[PBEsol] CrN4Ti3 (R-3m), neutral Cr-site vacancy, 32-atom supercell: average outward breathing displacement of the defect's nearest neighbours = 0.070 Å, largest atomic shift in the host crystal = 0.080 Å
[PBEsol+DMFT] (100) HfO6TaV surface (P4_2nm), film thickness 4.7 Å: calculated VBM–CBM gap = 0.8 eV
[PBEsol] (001) Ni3Rh2 surface (Immm), film thickness 6.4 Å: E_surf = 2.5 J/m^2
[PBEsol] (11-20) BaPdZn2 surface (R3m), film thickness 4.4 Å: E_surf = 0.8 J/m^2
[PBEsol] molybdenum(III) oxide (Mo2O3), slab model of the (10-11) surface, film thickness ~10 Å: a-axis lattice constant = 4.631 Å, lattice parameter b = 11.42 Å, average nearest-neighbor distance ⟨dNN⟩ = 1.987 Å, thickness between the outermost atoms = 8.986 Å
[r²SCAN] zircon-type scandium vanadate, Pt at the Sc position, 1 out of 6: calculated widest DOS gap near the Fermi level EF = 1.238 eV, calculated gap between the highest occupied and lowest unoccupied levels = 1.238 eV; vs expt.: undoped ScVO4 (I41/amd): optical gap 3.49 eV (77 K, lowest band of the luminescence excitation spectrum)
[r²SCAN] AgAu5HgPd2 (Cm): D_calc = 16.09 g/cm^3, average nearest-neighbor distance ⟨dNN⟩ = 2.825 Å, a-axis lattice constant = 9.216 Å, lattice parameter b = 4.145 Å, unit-cell parameter c = 8.623 Å, interaxial angle β in the conventional cell = 109.3 degrees
[HSEsol] (11-20) CaHg2 surface (P6/mmm), film thickness 9.8 Å (remark: doubtful: it includes the strain energy of another functional's geometry): E_surf = 0.9 J/m^2
[HSE12s] As2Cu4Sr (P4_2/mnm), neutral Sr-site vacancy, 28-atom supercell: N(E) within ~0.4 eV of EF = 0.203 states/eV per atom
[SOGGA] Y4RuNi3 (P4/mmm), (110) surface, 11.8 Å film: vacuum work function = 3.4 eV
[HSE06] TiMnGaC (P-6m2), Si substituting for C, 1 in 8: N(E) within ~0.4 eV of EF = 0.274 states/eV per atom, DOS spin polarization near EF = -15.22 %, net magnetic moment of the simulation cell (spin only) = 26.92 μB, highest spin magnetic moment among all atomic sites = 3.822 μB
[r2SCAN+SOC] beta-MoGe2 (I4/mmm): N(E) within ~0.4 eV of EF = 0.202 states/eV per atom
[HSE06] Ge3Hf3Ta2 (P6_3/mcm), Sn at the Ge position, 1 out of 12: N(E) within ~0.4 eV of EF = 0.414 states/eV per atom
[HSE06] (010) Ge3NbTa4 surface (I4/mcm), film thickness 10.1 Å: N(E) within ~0.2 eV of EF = 0.555 states/eV per atom
[optB88-vdW] AlN6Sc4Y (C2/m), Hf at the Sc position (site 1 of 2), 1 out of 16: calculated widest DOS gap near the Fermi level EF = 0.310 eV, calculated gap between the highest occupied and lowest unoccupied levels = 0.000 eV
[HSE06] Se3Sn (P2_1/m) (remark: doubtful: it includes the strain energy of another functional's geometry): ΔHf = -0.1 eV/atom
[PBEsol] GePtZr (P6_3mc), Ga at the Ge position, 1 out of 12: substitution energy E_sub = -0.1 eV
[PBEsol] (100) Ag5CaMg surface (I-4m2), film thickness 7.1 Å: vacuum work function = 4.1 eV
[vdW-DF2] Ca2Ga3InZn4 (P-4m2), Sn at the In position, 1 out of 4 (remark: doubtful: it includes the strain energy of another functional's geometry): substitution energy E_sub = 0.2 eV
[PET-MAD-S 1.6 (machine-learned potential)] CdHg4S2Se3 (Cm): G_VRH = 13.48 GPa, isotropic Young's modulus in the Voigt–Reuss–Hill (VRH) scheme = 37.09 GPa, maximum zone-centre vibrational frequency of the computational cell = 264.1 cm⁻¹, enthalpy of mixing ΔH_mix from the Cm end members Cd5S2Se3 and Hg5S2Se3 = -4.048 meV/atom, ν (Hill average) = 0.375, isotropic aggregate VP = 3.068 km/s
[r²SCAN] Au7CuPd2Sn6 (Pm), Ag at the Au position (site 5 of 7), Ag doping level: 7.14% (remark: doubtful: the cells may differ in a second way, such as a distortion that only some of them made, so their differences needn't come from the stated change): a-axis lattice constant = 7.722 Å, lattice parameter b = 4.441 Å, unit-cell parameter c = 9.943 Å, mean distance between the dopant and its 10 nearest neighbours = 2.943 Å, ΔV_atom/V_atom = 2.084 %
[PBEsol+DMFT] Hg2CuTi-type CoGaMn2: largest paramagnetic-state d-shell local moment at long times = 2.590 μB, instantaneous d-shell moment (maximum over sites) = 2.985 μB
[r²SCAN] HgZnSeTe (P3m1), neutral Zn vacancy (next to 3 Se and 1 Te), 32-atom cell, from the pure elements: formation energy E_f = 2.4 eV
[r²SCAN] Cr5V3 (Im-3m): N(E) within ~0.4 eV of EF = 0.774 states/eV per atom
[LDA] K5AuCl4 (C2/m), (010) surface, 8.9 Å film: valence band maximum below the vacuum level = 5.0 eV
[PBEsol] (10-11) Au2PdZn2 surface (R-3m), film thickness 10.8 Å: vacuum work function = 4.3 eV
[r²SCAN] Co7Fe2Si3 (Immm): volume = 11 Å³/atom
[r2SCAN+D3(BJ)] Br2TaTe2 (C2/m), As at the Te position (4-fold site), 1 out of 16: a-axis lattice constant = 6.733 Å, lattice parameter b = 12.35 Å, unit-cell parameter c = 7.444 Å, mean distance between the dopant and its 4 nearest neighbours = 2.694 Å, ΔV_atom/V_atom = -0.506 %
[HSE06] (10-10) Cu5In4Ni3 surface (P-3m1), film thickness 3.7 Å: N(E) within ~0.2 eV of EF = 0.262 states/eV per atom
[HSE12] (11-20) As2AuCs5 surface (R-3m), film thickness 9.2 Å: calculated VBM–CBM gap = 0.5 eV
[r²SCAN] C2NbTa3 (C2/m): volume = 14 Å³/atom
[PBEsol] Ge10SiSn5 (P3m1), neutral Li at an interstitial site, 48-atom supercell: largest atomic shift in the host crystal = 0.600 Å